First-principles data

- CuGeAs (F-43m, #216): MACE-MPA-0 (machine-learned potential) formation energy 0.12 eV per atom
- indium monoselenide (Pnnm, #58), Pnnm before geometry optimization: PBEsol formation energy -0.46 eV per atom; vs experiment: InSe (R3m): formation enthalpy -118 kJ/mol (at 298 K)
- W2RuFe3 (Ama2, #40): MACE-MPA-0 (machine-learned potential) formation energy 0.03 eV per atom
- HfTi2NbN4 (Pmm2, #25): PBEsol formation energy -1.97 eV per atom
- ScAl3O6 (R32, #155), R32 atomic arrangement with 50% mixed pairs: PBE (remark: doubtful: it includes the strain energy of another functional's geometry) formation energy -3.06 eV per atom
- KLiSnN2 (P-4m2): PET-OMat-S (machine-learned potential) formation energy -0.10 eV per atom
- Y2Mg3Cd5 (Amm2): r2SCAN formation energy -0.12 eV per atom
- Sr2TiMnSe6 (Fm-3m, #225): LDA formation energy -1.06 eV per atom
- CoAl5 (R-3c, #167): PET-OMat-S (machine-learned potential) formation energy -0.10 eV per atom
- In3Al2NP4 (R3m, #160): PBE (remark: doubtful: it includes the strain energy of another functional's geometry) formation energy -0.25 eV per atom
- Ti2Ru2CN (I-4m2, #119): PBEsol formation energy -0.46 eV per atom
- LaCrBC (P41, #76): PBE formation energy -0.02 eV per atom
- Li2NiIn (P-43m): PBE formation energy -0.15 eV per atom
- CoCu3Al3 (R3m, #160): MACE-MPA-0 (machine-learned potential) formation energy -0.14 eV per atom
- hafnium titanate (R-3m, #166): r2SCAN (remark: doubtful: it includes the strain energy of another functional's geometry) formation energy -3.35 eV per atom; vs experiment: HfTiO4 (orthorhombic alpha-PbO2 type, disordered, Pbcn): formation enthalpy -2034 kJ/mol (powder, 298 K, oxide-melt solution calorimetry with tabulated oxide enthalpies)
- CoIn3 (P63/mmc): SevenNet-0 (machine-learned potential) formation energy 0.23 eV per atom